DFT results

- SnLaAl [P4/nmm, No. 129]: PBEsol energy of formation -0.48 eV/atom
- L11 PtPd [R-3m]: AM05 density of states within about 0.2 eV of the Fermi level 1.881 states/eV per atom, mean Fermi velocity 3.535 10⁵ m/s
- AgPtY2 [Amm2, No. 38]: HSE06 density of states within about 0.2 eV of the Fermi level 0.517 states/eV per atom, mean Fermi velocity 5.317 10⁵ m/s
- BaTiAs2 [P63/mmc], +2.4% biaxial strain in the (0001) plane: HSE06 volume 25.1 Å³/atom
- HfCdN2 [R-3m, No. 166]: HSE06 (remark: without LO-TO splitting) top optical phonon 622 cm-1
- SrCu2Te2 [P-3m1]: HSE06 calculated smallest direct gap 1.985 eV
- As4Te4SeS [P2/m]: rVV10 (remark: without LO-TO splitting) top optical phonon 209 cm-1
- CuMg3S3Se [Cm, No. 8]: PBEsol lowest optical phonon at the zone centre (negative if imaginary) 57.02 cm⁻¹
- RhAuAg4 [Pmmm]: r2SCAN density of states within about 0.2 eV of the Fermi level 0.449 states/eV per atom, spin polarisation near the Fermi level -31.90 %, shear modulus (Hill average) 37.02 GPa, Young's modulus (Hill average) 101.2 GPa, largest spin moment on one atom 0.806 μB, Poisson's ratio (Hill average) 0.367
- NiMg2Si [P63/mmc, No. 194]: WC density of states within about 0.2 eV of the Fermi level 0.346 states/eV per atom
- Al3V2 [C2/m, No. 12]: HISS density of states within about 0.2 eV of the Fermi level 0.206 states/eV per atom
- AlInO3 [R3m, No. 160]: PET-OMAD-S (machine-learned potential) volume 10.9 Å³/atom
- YNaSTe [Cmmm]: MACE-MPA-0 (machine-learned potential) volume 26.7 Å³/atom
- PdPt3V2 [Pmm2, No. 25]: r2SCAN+rVV10 density of states within about 0.4 eV of the Fermi level 0.697 states/eV per atom
- Ga5Al3Sr2S14 [P1, No. 1]: r2SCAN mean electron mass 0.41 m_e
- Bi5SbAs3Se3 [Cm]: MACE-MPA-0 (machine-learned potential) (remark: doubtful: it relaxed to a cell whose proportions differ from the given one's by over 8%) bulk modulus 35 GPa
- Pd3Ca2As [R-3m, No. 166]: optB88-vdW density of states within about 0.2 eV of the Fermi level 0.438 states/eV per atom
- LiRbBr2 [Immm, No. 71], uniaxial strain ε = -0.75% along [100]: r2SCAN energy relative to the unstrained cell 0.132 meV/atom, uniaxial stress, positive in tension -0.179 GPa
- Ga3InSb2As2 [R3m, No. 160]: r2SCAN density of states within about 0.2 eV of the Fermi level 0.022 states/eV per atom
- Zr3CuAl3Si2 [P-62m]: r2SCAN energy of formation -0.68 eV/atom
- Al4AsSb3 [Pmm2, No. 25]: PET-OMat-S (machine-learned potential) (remark: without LO-TO splitting) top optical phonon 340 cm-1
- V3NbS10 [Pm, No. 6]: rVV10 energy of formation -0.73 eV/atom
- InPO4 (indium(III) phosphate) [I41/amd, No. 141]: DD-RSH-CAM calculated band gap 6.99 eV; vs expt.: InPO4 (Cmcm): band gap = 3.8 eV
- NbLa2AsO8 [I-4m2, No. 119], +2% (100) biaxial strain: r2SCAN lowest optical phonon at the zone centre (negative if imaginary) 96.82 cm⁻¹, mean electronic relative permittivity 3.551, long-wavelength refractive index (mean over directions) 1.884
- AuIn4Sb4As [Imm2, No. 44]: r2SCAN mean distance from As to its 4 nearest neighbours 2.586 Å
- LaAgOS (lanthanum silver oxysulfide) [P4/nmm, No. 129]: LDA volume 17.4 Å³/atom; vs expt.: volume = 18.74 Å³/atom (diffraction)
- Hf2BSe [R3m, No. 160]: MACE-MPA-0 (machine-learned potential) lowest optical phonon at the zone centre (negative if imaginary) 106.4 cm⁻¹
- TiW2CN2 [Cm]: PBEsol volume 9.9 Å³/atom
- CuRuAl2 [Fm-3m, No. 225]: BEEF-vdW (remark: without LO-TO splitting) top optical phonon 310 cm-1
- Hf2H4SeS3 [Cm]: r2SCAN+D3(BJ) (remark: doubtful) hole mass (harmonic mean over directions) 0.359 m_e
- MgRbSb [P4/nmm, No. 129]: LDA calculated band gap 1.01 eV
- V5Ge [Cmmm], at 10 GPa: r2SCAN (remark: without LO-TO splitting) top optical phonon 357 cm-1